First-principles data

FeB-type PtY; B3LYP; lattice parameter a 7.140 Å; b 4.549 Å; unit cell dimension c 5.646 Å
BiSeI (bismuth selenoiodide) [Pnma]; BEEF-vdW; cell volume per atom 38.0 Å^3/atom [observed: volume = 32.34 Å³/atom (293 K, diffraction)]
B1 rubidium chloride; DFT-r2SCAN; lattice parameter a 6.616 Å [observed: a = 6.57 Å (NaCl structure)]
Th3P4-type Nd3Te4; DFT-PBEsol; cell volume per atom 29.5 Å^3/atom [observed: volume = 29.95 Å³/atom (diffraction)]
Mn2BaP2 [I4/mmm]; optB88-vdW; computed band gap Eg 0.00 eV
TmNi2B2C [I4/mmm]; r2SCAN+D3; longitudinal velocity of sound 6.14 km/s; S-wave velocity VS 3.16 km/s; Debye characteristic temperature 477 K [observed: TmNi2B2C (phase not stated): Debye temperature = 320 K (1.5 to 400 K, calorimetric, specific heat)]
alpha-cerium dicarbide; r2SCAN+D3; E_form -0.29 eV per atom [observed: formation enthalpy = -97.1 kJ/mol (tetragonal, 298 K)]
NaInO2 (sodium indate) [R-3m]; r2SCAN+rVV10; E_form -1.93 eV per atom